In experiments on ZrFe2 (Fd-3m), the ordered moment is 0.32 μB (for Zr, opposite to the moments of iron, at 4.2 K, by polarised neutron diffraction, on a single crystal) and the ordered moment is 1.56 μB (MgCu2 type, for Fe). When C15 ZrFe2 is calculated with revPBE+D3, the spin moment of zirconium is 0.38 Bohr magnetons and the spin moment of iron is 1.83 Bohr magnetons.
In experiments on EuO (Fm-3m), the C11 is 192 GPa (78 K) and the C12 is 42.5 GPa (78 K). We ran LAK on europium monoxide [Fm-3m, #225] and found that its polycrystalline shear modulus G is 62.1 GPa, its E_iso is 157 GPa, its aggregate Poisson's ratio is 0.267, its C11 is 214 GPa, its C12 is 62.2 GPa and its C13 is 62.2 GPa.
As measured, MnPS3 (C2/m) has a band gap of 3.0 eV. We ran PBE0 on manganese phosphorus trisulfide [C2/m, #12] (r2SCAN+rVV10 optimized structure) and found that its theoretical minimum direct energy gap is 3.73 eV.
When cubic cesium silver antimony chloride is calculated with r2SCAN+D3, the heat of formation is -1.57 eV/atom.
In the lab, NbIr (P4/mmm) shows a = 2.848, c = 3.859 Å (diffraction). We ran r2SCAN0 on NbIr [P4/mmm] and found that its cell length a is 2.843 angstrom and its lattice parameter c is 3.846 angstrom.
In experiments on FeSe (P4/nmm), the formation enthalpy is -75.3 kJ/mol (298 K). When beta-iron selenide [P4/nmm, #129] is calculated with r2SCAN0, the heat of formation is -0.68 eV/atom.
In experiments on Fe2B (I4/mcm), a = 5.1, c = 4.24 Å (CuAl2 type (C16)). When tetragonal diiron boride is calculated with rev-vdW-DF2, the cell length a is 5.022 angstrom and the lattice parameter c is 4.204 angstrom.
As measured, CoP (Pnma) has a formation enthalpy of -35 kcal/mol (298 K). When cobalt monophosphide [Pnma, #62] is calculated with r2SCAN0, the heat of formation is -0.24 eV/atom.